We ran GW (G0W0@PBE) on rhombohedral Tl3AsS3 [R3m, #160] (-1% (11-20) biaxial strain) and found that its calculated band gap is 1.2 eV. When monoclinic MoRuSe2Te2 [P2/m, #10] (P = 2 GPa) is calculated with PBE, the density of states within about 0.2 eV of the Fermi level is 0.436 states/eV per atom. When tetragonal Ni4CuIn5 [P4/m, #83] is calculated with SevenNet-0 (machine-learned potential), the volume is 16 Å³/atom. We ran GLLB-SC on CsLi3O2 [P-3m1] and found that its calculated band gap is 5.6 eV. When tetragonal SnCSi6 [P-42m, #111] is calculated with GFN1-xTB (tight binding), the volume is 20 Å³/atom. When monoclinic MnGaS2I [P2/m, #10] is calculated with r²SCAN, the volume is 25 Å³/atom. When orthorhombic MnFePtNi [Pmmm, #47] is calculated with PBEsol (remark: not the ground state), the volume is 12 Å³/atom. We ran HSE06 on tetragonal YTaO4 [P-4m2, #115] and found that its calculated smallest direct gap is 4.194 eV. In the lab, YTaO4 (C2/c) shows an optical gap of 5.0 eV (single crystal, absorption edge from Tauc plots of polarized transmittance). When monoclinic CoAuSb4 [C2/m, #12] is calculated with rev-vdW-DF2, the density is 9.001 g/cm³, the mean distance to the nearest neighbour is 2.785 Å, the lattice constant a is 12.62 Å, the lattice constant b is 3.108 Å, the lattice constant c is 7.303 Å and the β of the conventional cell is 106.8 °. We ran LDA on rhombohedral Hf2Pb3C3Sn2 [R3m, #160] and found that its energy of formation is 1.0 eV/atom. We ran r²SCAN on trigonal ordered Ga0.5Al0.5N [P3m1, #156] (+0.8% (0001) biaxial strain) and found that its hole mass (harmonic mean over directions) is 0.708 m_e, its energy relative to the unstrained cell is 1.917 meV/atom and its mean in-plane stress, positive in tension is 3.689 GPa. We ran GFN1-xTB (tight binding) on brookite TiO2 [Pbca] (-0.8% biaxial strain in the (010) plane) and found that its volume is 10 Å³/atom. When unstrained TiO2 (Pbca) is measured, the volume is 10.72 Å³/atom (diffraction).